DFT results

With r²SCAN, we obtain for NaHg₁₁Zn₅RuO₁₈ (P1) a calculated energy band gap of 0.9 eV.

Calculations on ZnBeTe₂ (Pmn2₁) with r²SCAN yield a V/N of 26 Å³ per atom.

Calculations on ZrTaSi2PS (P4/nmm) with r²SCAN yield a formation energy of -1.0 eV per atom.

With r2SCAN+rVV10, we obtain for CsLu₂CuTeSe₃ (Cmc2₁) a calculated density of 6.96 g/cc, an E_compound − E_competing phases of 96 meV atom⁻¹ and a cohesive energy of 4.62 eV per atom.

With HSE, we obtain for YIrO3 (R-3) a calculated energy band gap of 3.4 eV.

Calculations on LiAuAl₂ (Fm-3m) with r²SCAN yield a calculated energy band gap of 0.0 eV.

Calculations on Ca₂Au₂O₇ (Fd-3m) with r²SCAN yield a V/N of 12 Å³ per atom.

With revTPSS, we obtain for MgTi6TaN8 (Fm-3m) a formation energy of -1.7 eV per atom.

Calculations on EuCu₆HfSb₆F₄₂ (R-3) with r²SCAN (remark: the magnetic order is undecided) yield a maximum on-site magnetic moment of 6.49 μB, a magnetisation μ0M of 0.09 T and a ferromagnetic stabilization energy relative to the lowest competing magnetic order of 0.0 meV per magnetic atom.

With r²SCAN, we obtain for Sr2Ti2As2OF2 (I4/mmm) a net magnetization of 0.0 Bohr magnetons per atom.

With r²SCAN, we obtain for the (001) IrPt₁₄CuSi₈ surface (P-42m) (remark: on the second side of (001), next to Pt) an activation barrier Ea for dissociative adsorption of CH₄(g) calculated with the r2SCAN functional of 1.39 eV, a r²SCAN transition state energy for dissociative chemisorption of CH₄ of 1.39 eV and a r2SCAN final-state (FS) energy of CH₄ split into neighbouring adsorbates of 0.81 eV.

With band alignment (HSE06, as a correction to r2SCAN+rVV10), we obtain for the (0001) Tl₂YSb₄O₁₂Cl surface (R-3) (against: water) a band-edge margin for hydrogen production at pH 7 with the HSE06 hybrid functional of -0.22 eV, an E(O₂/H₂O) − EV (HSE06, pH 7) of 1.23 eV and a limiting margin by which the HSE06 band edges straddle the water redox potentials at pH 7 of -0.22 eV.

With r²SCAN, we obtain for the (12-30) In₂Si₄O₉ surface (P6₃/m) a surface energy of 0.9 J/m^2.

Calculations on ordered In₀.₅Ga₀.₅Te (Pnma) with r2SCAN+rVV10 yield a shear modulus of 15 GPa and a Young modulus of 37 GPa.

Calculations on Ba₃Sr₂(O₂)₄F₂ (C2/m) with r²SCAN yield a shear modulus of 39 GPa and a Young modulus of 99 GPa.

With r2SCAN+rVV10, we obtain for BiCo₂SbS₂ (P2₁) a V/N of 17 Å³ per atom.

With r2SCAN+rVV10, we obtain for TmLuO2(O2) (P2/m) a V/N of 12 Å³ per atom.

With r²SCAN, we obtain for Na₃CdSbO₅ (P-1) a V/N of 12 Å³ per atom.

Calculations on Cu(NO3)2 (P41212) with r2SCAN+U+rVV10 yield a V/N of 14 Å³ per atom. Experimentally, Cu(NO3)2 (Pmn21) has a volume of 12.92 Å³/atom (diffraction).

With r²SCAN, we obtain for SrPdO3 (Pbca) a K0 of 84 GPa.

Calculations on RbLuO₂ (R-3m) with an optimally tuned hybrid (PBE-based, with a spin-orbit correction) yield a calculated lowest direct band gap minus fundamental band gap from the optimally tuned hybrid of 0.12 eV.

With r²SCAN, we obtain for CaTa₂O₆ (Pbcn) a net magnetization of 0.0 Bohr magnetons per atom.

Calculations on the (010) Ba₄InO surface (Cmcm) with r2SCAN+rVV10 yield a surface energy of 0.4 J/m^2.

With r²SCAN, we obtain for Y₃V₄O₁₂ (P2₁) (remark: the magnetic order is undecided) a maximum on-site magnetic moment of 1.23 μB, a magnetisation μ0M of 0.22 T and a ferromagnetic stabilization energy relative to the lowest competing magnetic order of -3 meV per magnetic atom.

Calculations on As₂Se₃ (C2/m) with r2SCAN+rVV10 yield a calculated min. direct gap of 0.79 eV. Measurements on As2Se3 (phase not stated) find a smallest direct gap of 2.2 eV (single crystal, optical absorption and photoconduction).

Calculations on Hg2P2Se6 (C2/c) with r2SCAN+U+rVV10 yield a formation energy of -0.2 eV per atom.

Calculations on tetragonal CuRh₂O₄ with r2SCAN+U yield a maximum on-site magnetic moment of 0.43 μB, a magnetisation μ0M of 0.15 T, an abs(P(EF)) of 93 % and a ferromagnetic stabilization energy relative to the lowest competing magnetic order of 6 meV per magnetic atom. As measured, it has an ordered moment of 0.56 μB (tetragonally distorted spinel, powder, for Cu, 4 K, neutron scattering).

Calculations on the (21-30) La₆PdGa₂ surface (P-62m) with r²SCAN yield a surface energy of 0.9 J/m^2.

With G0W0 from r2SCAN, we obtain for beta-PbO (Pbcm) a calculated Eg^G₀W₀ of 3.20 eV. Measurements on it find a band gap of 2.8 eV (massicot).

With r²SCAN, we obtain for KCu₆O₈ (P4₂/nmc) a calculated density of 3.37 g/cc, a cohesive energy of 3.83 eV per atom and a density of states at the Fermi level of 0.23 per eV per atom.

Calculations on Mn₄VN₅ (P6₃/mmc) with r²SCAN yield a formation energy of -0.7 eV per atom.

With r²SCAN, we obtain for ScPt5Ge (I4/mmm) a formation energy of -0.8 eV per atom.